Computed values

compound; symmetry; case; functional; remark; result; expt.
Cs₂Ge₂Br₃I₃; Cm; -1.2% equibiaxial strain in (001); PET-OMat-S (machine-learned potential); -; volume 42.2 Å³/atom; -
indium gallium aluminum nitride InGaAl₂N₄; P4̄2m; -; WC; -; energy of formation -0.80 eV/atom; -
spinel nickel orthogermanate; -; +1.6% (001) biaxial strain, out-of-plane dimension fixed; PBEsol; -; calculated band gap 0.59 eV; -
W₂Mo₂SSe₇; P3m1; -; LDA; doubtful: it includes the strain energy of another functional's geometry; energy of formation -0.67 eV/atom; -
Pd₂GeSi; Pmn2₁; +1.5% axial strain in the [001] direction; PBEsol; -; "lattice constant a 3.415 Å; lattice constant b 5.715 Å; lattice constant c 6.248 Å; density 8.538 g/cm³; mean distance to the nearest neighbour 2.468 Å; shortest distance from Si to its first shell of neighbours 2.431 Å"; -
magnesium tin oxide MgSnO₂; Pmm2; -; PBE+D3(BJ); -; energy of formation -1.79 eV/atom; -
InBN₂; R3m; P = 5 GPa; r2SCAN; -; mean electron mass 0.21 m_e; -
AlBN₂; P3̄m1; P = 4.5 GPa; PBE+D3(BJ); -; hole mass (harmonic mean over directions) 2.304 m_e; -
SiGe; Cm; -; AM05; doubtful: it includes the strain energy of another functional's geometry; energy of formation 0.01 eV/atom; -
Sc₂Sb₂Se₃Te₃; Cm; P = 4.5 GPa; PBE+D3(BJ); -; volume 25.1 Å³/atom; -
lanthanum indium chloride La₃In₄Cl; I4/mcm; -1.5% equibiaxial strain in (100); PET-OMat-S (machine-learned potential); -; volume 27.9 Å³/atom; -
m-hafnium(IV) oxide; -; +3% (100) biaxial strain, out-of-plane dimension fixed; HSE06@PBE; -; calculated smallest direct gap 5.946 eV; unstrained HfO2 (monoclinic, P21/c): smallest direct gap = 5.61 eV (powder, 300 K, diffuse reflectance)
copper indium gallium oxide Cu₂InGaO₄; P3̄m1; +2.4% axial strain in the [11̄00] direction; PBEsol+U; -; mean electron mass 0.40 m_e; -
CuPt-ordered InGaSb₂; -; -; PBEsol+D3(BJ); doubtful; density of states within about 0.2 eV of the Fermi level 0.024 states/eV per atom; -
TiCo2Al; P4/mmm; -; PBEsol; -; "density of states within about 0.2 eV of the Fermi level 0.609 states/eV per atom; mean Fermi velocity 2.778 10⁵ m/s; spin polarisation near the Fermi level 32.19 %; largest spin moment on one atom 0.561 μB"; TiCo2Al (Fm-3m): ordered moment = 0.35 μB (for Co)
Al8AsPSb6; Amm2; +5.4% shear strain between [001] and [100]; LDA; -; mean electron mass 0.15 m_e; -
indium copper oxide In₃Cu₅O₄; Pm; -; LDA; -; density of states within about 0.4 eV of the Fermi level 0.112 states/eV per atom; -
Ta₂O₅ (ditantalum pentoxide); Pmmn; -; GLLB-SC; -; calculated band gap 4.48 eV; Ta2O5 (phase not stated): band gap = 3.85 eV (crystalline)
Cs3Sr; Pm-3m; -; MACE-MPA-0 (machine-learned potential); -; bulk modulus 3 GPa; -
HfZrSiGeTe₈; -; two-dimensional (2D) nanosheet, uniaxial Δa/a0 = +1%, with a the shortest lattice vector; r2SCAN; -; mean electron mass 0.33 m_e; -
Cu₆SbAsS₈; Pm; -1.2% equibiaxial strain in (100); PET-OMAD-S (machine-learned potential); -; volume 18.1 Å³/atom; -
Nb₅C₂N₃; R3̄m; -0.5% equibiaxial strain in (101̄0); PBE; -; "energy relative to the unstrained cell 0.964 meV/atom; mean in-plane stress, positive in tension -2.680 GPa"; -
ilmenite CdSnO3; R-3; +3% uniaxial strain along [0001]; GLLB-SC; -; calculated band gap 3.10 eV; unstrained CdSnO3 (ilmenite, R-3): band gap = 3.07 eV
molybdenum tungsten oxide MoWO₆; Amm2; +0.8% equibiaxial strain in (001); PBEsol; -; volume 14.1 Å³/atom; -